First-principles data

Within EAM (force field), Co3 Fe2 Pt3 (P4mm) is found to have a volume per atom of 12.4 Å3/atom.

Al2 Ba1 Hf1 O6 (P4/mmm) (fixed PbAl2HfO6 cell) was studied in WC, where its calculated E_g (direct) equals 2.552 eV.

barium ferroniobate (P4/mmm) (biaxial ε_∥ = -2%, (001) plane) was studied in PBEsol, where its volume per atom equals 12.9 Å3/atom.

Within rSCAN, anatase titanium(IV) oxide is found to have a volume per atom of 11.4 Å3/atom. In the lab, it shows a volume of 11.17 Å³/atom (diffraction).

Within PET-MAD-S 1.6 (machine-learned potential), Ba1 O2 Zr1 (R3m) is found to have a volume per atom of 20.1 Å3/atom.

HfTiN2 (P-6m2) was studied in PET-MAD-S 1.6 (machine-learned potential), where its lowest zone-center optical phonon frequency (negative if imaginary) equals 197.6 1/cm.

Within PBEsol, Mn3 N1 Pt1 (P-4m2) (biaxial ε_∥ = -2.4%, (001) plane) is found to have a total magnetic moment per atom of 0.00 μ_B/atom.

lead(II) zirconate (Amm2) (P = 6 GPa) was studied in HSE06, where its calculated E_g (direct) equals 3.908 eV.

Within SevenNet-0 (machine-learned potential), VMoSi4 (C2/m) is found to have a volume per atom of 13.3 Å3/atom.

Within LDA, Nb1 Se2 Ta2 Te4 (Cm) (uniaxial strain ε = +1.5% along [001]) is found to have a DOS within ~0.2 eV of E_F of 0.342 states/eV per atom.

Within SevenNet-0 (machine-learned potential), Ge5 Hf1 N8 (F-43m) is found to have a compression modulus of 227 GPa.

TaNb4P5 (C2/m) was studied in PBEsol, where its DOS within ~0.2 eV of E_F equals 0.596 states/eV per atom.

As3 In6 P2 Sb1 (P3m1) (biaxial ε_∥ = +3%, (0001) plane) was studied in PET-OMAD-S (machine-learned potential), where its volume per atom equals 23.2 Å3/atom.

Ac2 Hg1 Zn1 (Fm-3m) was studied in PBEsol, where its volume per atom equals 29.9 Å3/atom.

K6 Te4 Zn1 (P6_3mc) was studied in PBE, where its heat of formation equals -0.96 eV atom⁻¹.

rock salt lanthanum monotelluride was studied in PBEsol, where its C44 equals 7.46 GPa and its ν_VRH equals 0.338.